Simulation summary

Task: estimate the DFT (PBEsol) result for ordered In0.6Al0.4Sb in No. 12.
Answer: formation enthalpy 0.01 eV/atom

Task: estimate the PET-OMAD-S (machine-learned potential) result for Be3HgS4 in No. 215.
Answer: bulk elastic modulus 86 GPa

In the lab, unstrained MoN (P63mc) shows a volume of 10.01 Å³/atom (diffraction).
Task: estimate the r2SCAN meta-GGA result for MoN in P63/mmc (+0.8% uniaxial strain along [1-100]).
Answer: volume 10.0 Å³ per atom

Task: estimate the rVV10 result for C18H10Cl2O2S2 in No. 2 (at 3 GPa) (remark: doubtful).
Answer: effective mass of electrons 4.42 m_0

Task: estimate the revTPSS result for K2PdSe2 in No. 36 (remark: doubtful: it includes the strain energy of another functional's geometry).
Answer: formation enthalpy -0.88 eV/atom

Q: What does MACE-MPA-0 (machine-learned potential) give for SrCoHgGa2 in P4/mmm?
A: The Hill shear modulus is 31.78 GPa, the E_VRH is 82.01 GPa, the elastic stiffness constant C11 is 163.7 GPa, the elastic stiffness constant C12 is 21.41 GPa, the elastic stiffness constant C13 is 14.96 GPa and the elastic stiffness constant C33 is 157.5 GPa.

Q: What does DFT-LDA give for K2AlH5 in No. 123?
A: The elastic stiffness constant C33 is 76.39 GPa, the elastic stiffness constant C44 is 20.91 GPa, the Voigt-Reuss-Hill Poisson ratio ν_VRH is 0.206, the longitudinal acoustic velocity (polycrystalline average) is 5.527 km/s, the speed of sound (shear waves, polycrystal) is 3.364 km/s and the elastic-constant Debye temperature TD is 457.0 K.

Task: estimate the HSE06 hybrid DFT result for ordered Mg0.6Zn0.3Hg0.1S0.2Te0.8 in No. 8 (-2% biaxial strain in the (100) plane).
Answer: unit-cell parameter a 36.70 Å, unit-cell parameter b 4.315 Å, cell length c 7.474 Å, D_calc 4.576 g cm⁻³, average nearest-neighbor distance 2.628 Å and smallest first-neighbour distance of magnesium 2.431 Å

Task: estimate the GW (G₀W₀@HSE06) result for carbon monoxide in No. 62 (at 0.5 GPa).
Answer: theoretical energy band gap 11.41 eV

Task: estimate the v2-sregTM result for Fe5Pt4Ni in Pmmm.
Answer: density of states within about 0.2 eV of the Fermi energy 0.596 states/eV per atom, spin polarization near the Fermi level -39.67 % and max. atomic spin moment ms 2.931 μB

Experimentally, unstrained ZrSiO4 (I41/a) has a volume of 10.09 Å³/atom (diffraction).
Q: What does CHGNet 0.3.0 (machine-learned potential) give for reidite (ZrSiO4) in I41/a (+1.5% biaxial strain in the (110) plane)?
A: The volume is 10.4 Å³ per atom.

Q: What does MS0 give for MoSnSe4 in Imm2?
A: The magnetization M is 0.26 μB/atom.

Task: estimate the PET-OMat-S (machine-learned potential) result for Mg2VO3 in No. 164 (remark: doubtful: it relaxed to a cell whose proportions differ from the given one's by over 8%).
Answer: lowest Γ-point phonon frequency excluding acoustic modes (imaginary reported as negative) 191.9 cm⁻¹

Task: estimate the PET-OMat-S (machine-learned potential) result for Fe3CoPt2 in No. 10 (-1.2% biaxial strain in the (010) plane).
Answer: strain energy 3.883 meV atom⁻¹ and avg. in-plane stress (+ = tension) -3.981 GPa

Task: estimate the HSE12s result for CN in Pnnm (at 8 GPa).
Answer: volume 5.9 Å³ per atom

Task: estimate the PBE0 result for stannite Cu2HgSnTe4 (+1.5% biaxial strain in the (100) plane).
Answer: theoretical energy band gap 0.83 eV

Q: What does r2SCAN meta-GGA give for Bi2RuTiO6 in No. 12 (at 4 GPa)?
A: The maximum distance from O to its first-shell neighbors is 2.002 Å and the ΔV/V0 is -2.922 %.

Task: estimate the HSE06 hybrid DFT result for BaBiSbO6 in No. 149.
Answer: theoretical energy band gap 3.43 eV

Task: estimate the LAK result for GeSe2 in I-42d (+2.4% biaxial strain in the (001) plane).
Answer: direction-averaged hole mass mh (harmonic mean) 0.570 m_0, strain energy 1.781 meV atom⁻¹ and avg. in-plane stress (+ = tension) 0.439 GPa

Task: estimate the HSE06 hybrid DFT result for YPd2Al in No. 194.
Answer: volume 18.8 Å³ per atom

Task: estimate the r2SCAN+rVV10 result for Zn2HgN6F6 in No. 12.
Answer: formation enthalpy -1.31 eV/atom

Experimentally, MnSi (B20, P213) at ambient pressure has an ordered moment of 0.4 μB (for Mn, approximate, helical ordered state).
Task: estimate the DFT (PBEsol) result for B20 MnSi in P213 (at 15 GPa).
Answer: density of states within about 0.2 eV of the Fermi energy 0.767 states/eV per atom, spin polarization near the Fermi level -16.44 % and max. atomic spin moment ms 0.802 μB

Task: estimate the PET-OMAD-S (machine-learned potential) result for SrZn4Sn in No. 216.
Answer: lowest Γ-point phonon frequency excluding acoustic modes (imaginary reported as negative) 64.19 cm⁻¹

Q: What does DFT-LDA give for Pb2BiNbO6 in C2/m (remark: doubtful: it includes the strain energy of another functional's geometry)?
A: The formation enthalpy is -1.95 eV/atom.

Q: What does TM give for Bi3Se4 in No. 166?
A: The density of states within about 0.2 eV of the Fermi energy is 0.378 states/eV per atom.

Task: estimate the DFT (PBEsol) result for NbAu2 in No. 191 (-4.5% biaxial strain in the (11-20) plane, other dimensions held).
Answer: density of states within about 0.2 eV of the Fermi energy 0.290 states/eV per atom, strain energy 124.2 meV atom⁻¹ and avg. in-plane stress (+ = tension) -29.99 GPa

Q: What does PBEsol+SOC give for cubic double perovskite Ba2UZnO6 (+4.5% biaxial strain in the (001) plane)?
A: The strain energy is 24.43 meV atom⁻¹ and the avg. in-plane stress (+ = tension) is 5.402 GPa.

Q: What does r2SCAN meta-GGA give for Li2CaPbCl6 in No. 146 (+3% uniaxial strain along [0001], other dimensions held)?
A: The effective mass of electrons is 1.16 m_0.

Task: estimate the DFT (PBEsol) result for ScMoN2 in R-3m.
Answer: volume 10.3 Å³ per atom

Q: What does DFT (PBEsol) give for V4N in Pm-3m (+1% biaxial strain in the (110) plane, other dimensions held)?
A: The density of states within about 0.2 eV of the Fermi energy is 1.262 states/eV per atom, the strain energy is 3.419 meV atom⁻¹ and the avg. in-plane stress (+ = tension) is 4.631 GPa.

Q: What does WC give for Al4N3P in No. 160?
A: The volume is 12.5 Å³ per atom.

Task: estimate the MACE-MPA-0 (machine-learned potential) result for Sc2Ir3In2 in R3m.
Answer: formation enthalpy -0.61 eV/atom